formula & space group & system & method & remark & result & observed \\
\hline
TiIn$_{4}$Ge$_{3}$O$_{14}$ & P2$_{1}$, monoclinic & - & r2SCAN & - & volume 10.7 Å³ per atom & - \\
Tl$_{2}$RbF$_{3}$ & C2/c, monoclinic & (13$\bar{1}$)-oriented surface & r2SCAN+rVV10 & perhaps lowered by a distortion & surface energy 0.24 J/m² & - \\
Pd on Pd(100), at 445 K and 0.01 ML/s & - & - & PBE hop and exchange barriers with kinetic Monte Carlo & - & atoms swapped into the seed 0.0 % & - \\
Th2TlC2Te2 & C2/m & - & r2SCAN+rVV10 & - & formation energy -0.82 eV per atom & - \\
AcPt2Si2 & P4/nmm & (201) surface & r2SCAN & - & surface energy 1.14 J/m² & - \\
HoNiSb & F-43m & - & r2SCAN & - & density 9.22 g/cm³; energy above competing phases -101 meV/atom & - \\
Cu$_{4}$Cs$_{3}$Se$_{4}$ & P2/m, monoclinic & (100)-oriented surface & PBE & - & surface energy 0.18 J/m² & - \\
α-moly disilicide & I4/mmm, tetragonal & - & r2SCAN & - & volume 13.4 Å³ per atom & volume 13.42 Å³/atom (diffraction) \\
ReMoAlO$_{8}$ & P$\bar{1}$, triclinic & - & r2SCAN & - & formation energy -2.21 eV per atom & - \\
altaite (lead(II) telluride) & - & (100)-oriented surface & r2SCAN & - & surface energy 0.23 J/m² & - \\
Zn$_{3}$PbNa$_{2}$Cl$_{12}$ & P$\bar{3}$1m, trigonal & - & rev-vdW-DF2 & - & formation energy -1.26 eV per atom & - \\
Cu$_{2}$LaP$_{2}$ & I4/mmm, tetragonal & (103)-oriented surface & r2SCAN+rVV10 & - & work function 3.93 eV & - \\